Simulation summary

Pd12CuZn3 [P4/mmm, #123] by DFT (r2SCAN) => real part of the dielectric function at 633 nm -10, absorptive part ε2 of the complex permittivity for 633 nm light 17
C24H32N2NiO10 [P-1] by r²SCAN+rVV10 => hole eff. mass (a direction) 3.3 m_0
Ti5Ru4In [P4/mmm, #123] by DFT (r2SCAN) => average net Bader charge per Ti atom 1.35 e, average net Bader charge per Ru atom -1.49 e, average net Bader charge per In atom -0.78 e
HfSe2 [R-3m, #166] by hybrid DFT (HSE06) => calculated minimum direct energy gap 2.23 eV, calculated band gap with SOC 0.83 eV, calculated min. direct gap (incl. SOC) 1.97 eV; vs lab value: HfSe2 (1T, P-3m1): smallest direct gap = 2.02 eV (reflectivity); HfSe2 (P-3m1): band gap = 1.1 eV
Y3Rh9Sn3Ge2 [P-62m, #189] by DFT (r2SCAN) => DOS at EF 0.19 per eV per atom
Rb2Mo3O9(SeO3) [P63] by r²SCAN + spin-orbit coupling => valence-band spin splitting Δv 0.00 meV, conduction-band spin splitting 5 meV
CsK2Pb2Br7 [Imm2, #44] by r²SCAN+rVV10 => volume 38 A^3/atom
Sn2Se3 [R-3c] by r²SCAN+rVV10 => bulk modulus 56 GPa